Calculated properties

compound; symmetry; case; experimental value; method; remark; total magnetic moment per atom [μB/atom]
VPtS4; No. 10; at p = 2 GPa; -; r2SCAN+D3(BJ); -; 0.20
CrMoO6; No. 123; -; -; DFT-PBEsol; -; 0.04
FePt2Ni; P4/mmm; +2% uniaxial strain along [001], other dimensions held; -; DFT-PBEsol; -; 1.17
NdNiPdAl3; P63/mmc; -; -; DFT-PBE; -; 0.56
MnMoB2; No. 119; at the lattice parameters of WMoB2; -; DFT-PBEsol; -; 0.46
Te2V2O9; No. 43; -; -; PBE+U; -; 0.00
fcc nickel; -; -; saturation moment per atom = 0.6 μB (bulk value); rSCAN; -; 0.71
CoCu; No. 65; -; -; DFT-PBEsol; -; 0.79
Fe3TlTe3; No. 176; uniaxial [0001] strain of +2.4%; -; DFT (LDA); -; 0.88
L21 Ni2MnGa; -; -; saturation moment per atom = 1.05 μB; DFT-PBE; -; 1.00
Tb3Al; Pm-3m; +1% uniaxial strain along [111]; -; rSCAN; -; 4.95
TiCo; No. 221; -; -; DFT-PBE; -; 0.40
IrCoCuAl; No. 216; -; -; WC; -; 0.27
RbK2Mn2F7; I4/mmm; +1.5% biaxial strain in the (001) plane; -; PBE0; not the ground state; 0.83
KCrS2; R-3m; -3.6% biaxial strain in the (0001) plane; -; TASK; -; 0.75
BaFeO3; No. 194; -; BaFeO3 (cubic perovskite, Pm-3m): saturation moment per atom = 0.7 μB (powder, in a saturating field, magnetisation); WC; -; 0.40